Task: estimate the r2SCAN result for a (10-11)-oriented hexagonal Pb1 Sr2 surface (space group P6_3/mmc).
Answer: work function 2.17 eV

Q: What does r2SCAN give for hexagonal Co1 Te1 (space group P6_3/mmc)?
A: The net moment is 0.00 μB/atom.

Task: estimate the r2SCAN result for tetragonal As4 Sc5 Se1 (space group I4/m) (spin-orbit: if heavy).
Answer: phonon-limited resistivity at 300 K along the best direction in r2SCAN, with any correction for spin-orbit coupling 16.23 μΩ cm, ratio of the highest to the lowest resistivity by direction in r2SCAN, with any correction for spin-orbit coupling 1.05, phonon-limited resistivity at 77 K by Ziman's formula in r2SCAN, with any correction for spin-orbit coupling 1.66 μΩ cm, rise of the phonon-limited resistivity with temperature at 300 K in r2SCAN, with any correction for spin-orbit coupling 0.389 % per K, Drude lifetime of the electrons at 300 K in r2SCAN, with any correction for spin-orbit coupling 23.7 fs and plasma energy in r2SCAN, with any correction for spin-orbit coupling 3.50 eV

Task: estimate the phonons at Γ and the response to a field (r2SCAN) result for cubic Hf1 In1 Li1 Pd1 (space group F-43m) (temperature: 600, bands: hse06, carriers: holes, doping: 19).
Answer: static permittivity, as AMSET was given it 26.4 and polar phonon's effective energy 24 meV

Q: What does r2SCAN give for a (01-12)-oriented rhombohedral Bi2 O12 Sr2 Ti3 Zn1 surface (space group R3)?
A: The surface energy is 1.03 J/m2.

Q: What does r2SCAN give for alpha-TiO (space group C2/m)?
A: The volume is 10.7 Å³/atom.
As measured, TiO (C2/m) has a volume of 10.80 Å³/atom (diffraction).

Task: estimate the r2SCAN+D4 result for claudetite (As2O3) (space group P21/c).
Answer: density 4.23 g/cm³ and energy above competing phases -124 meV/atom
Measurements on it find a density of 4020 kg/m³ (monoclinic (claudetite II)).

Task: estimate the HSE06 result for AgBe3AlO5 (space group R-3m).
Answer: computed band gap 3.17 eV